Calculated properties

strontium ruthenium nitride (Sr2RuN2) in I4/mmm, tetragonal was studied in r2SCAN, where its total magnetic moment per atom equals 0.00 Bohr magnetons per atom. ordered Cd0.25Zn0.75S in P3m1, trigonal was studied in r2SCAN, where its calculated density equals 4.33 g cm⁻³, its energy relative to competing phases equals 26 meV atom⁻¹ and its E_coh equals 3.06 eV atom⁻¹. Within MPB, on r2SCAN with the gap of HSE06, Ba5As3O in I4/mcm, tetragonal is found to have a lower wavelength bound of a waveguide's anomalous-dispersion regime of 1886 nm. thallium gadolinium molybdenum oxide (TlGdMo2O8) in Pbcn, orthorhombic was studied in r2SCAN+U, where its incompressibility equals 37 GPa. Within r2SCAN, from the optical spectrum, the Y-Co-Zn compound Y2Co2Zn in Immm, orthorhombic is found to have a free-carrier plasma frequency ωp of 3.75 eV. Within r2SCAN, tetragonal calcium wolframate is found to have a volume of 13.0 Å³/atom. In experiments on it, the volume is 13.02 Å³/atom (298 K, diffraction). Within r2SCAN, harmonic, the Li-Sr-Ag compound Li5Sr3Ag2 in P4/mbm, tetragonal is found to have a frequency of the lowest-lying optic mode at the Brillouin-zone centre (r²SCAN, imaginary taken as negative) of 30 cm-1, a largest vibrational wavenumber at the Brillouin-zone centre (r2SCAN, LO shift omitted) of 338 cm-1, a lowest wavenumber of the cell-doubling phonons calculated with r2SCAN (negative if imaginary) of 20 cm-1, a r2SCAN imaginary soft-mode frequency (most negative value, 0 if none) of 0 cm-1, a max. phonon freq. (r2SCAN) of 339 cm-1 and an average phonon frequency ⟨ω⟩ calculated with r2SCAN of 158 cm-1. antifluorite Ag2Te in Fm-3m was studied in r2SCAN+rVV10, where its E_form equals -0.02 eV atom⁻¹. In experiments on Ag2Te (monoclinic, P21/c), the formation enthalpy is -36 kJ/mol (298 K). Within the Boltzmann equation for a metal (on r2SCAN's electron-phonon coupling, with PBEsol's spin-orbit correction), the Ba-Ag-In-Sn compound BaAgInSn2 in I4mm, tetragonal is found to have an electronic mean free path ℓ at T = 300 K from r²SCAN, with any spin–orbit coupling correction included of 8.2 nm, a ρph(300 K) from r2SCAN with any SOC correction of 23.02 μΩ·cm, a r2SCAN resistivity of a square wire of width 8 nm at 300 K, including any spin-orbit correction of 35.4 μΩ·cm, an electron Drude lifetime τD at T = 300 K from r2SCAN, with spin–orbit correction if any of 8.1 fs, a maximum-to-minimum directional resistivity ratio of 2.71 and a ρel-ph (T = 300 K, lowest-resistivity direction) of 18.18 μΩ·cm. Within r2SCAN with independent particles and HSE06's gap, at long wavelengths, AgPS in Pnma is found to have an independent-particle birefringence Δn in the long-wavelength limit of 0.148 and a n(0) (IPA) of 2.93. Sr2Ir2CuSi3 in Amm2 was studied in r2SCAN, where its calculated density equals 7.77 g cm⁻³, its energy relative to competing phases equals 33 meV atom⁻¹, its E_coh equals 5.18 eV atom⁻¹ and its density of states at the Fermi level equals 0.42 per eV per atom. scandium sesquiselenide in Fddd, orthorhombic was studied in r2SCAN+rVV10, where its total magnetic moment per atom equals 0.00 Bohr magnetons per atom.